At the GFN1-xTB (tight binding) level, InAl4P4As (Imm2, no. 44) shows a polycrystalline shear modulus in the Voigt-Reuss-Hill approximation of 29.46 GPa, a polycrystalline Young's modulus (Hill) of 77.32 GPa, an isotropic Poisson ratio (VRH) of 0.312, a Vickers hardness (empirical model) of 4.449 GPa, a longitudinal wave velocity of the polycrystalline aggregate of 5.889 km/s and a v_t (polycrystal) of 3.078 km/s.
At the vdW-DF-C09 level, Sc3CoPt2 (P4/mmm, no. 123) shows a density of states within about 0.2 eV of the Fermi energy of 0.599 states/eV per atom, an electron spin polarization in an energy window around E_F of -4.23 % and a largest atomic spin magnetic moment of 0.486 μB.
According to r²SCAN-L, 2H-TaTe2 has a computed E_g of 0.00 eV. In experiments on TaTe2 (C2/m), the band gap is 0 eV (metallic, no gap).
According to DFT-PBEsol, Ga4GeSe3 (P2/c, no. 13) has a computed E_g of 0.00 eV.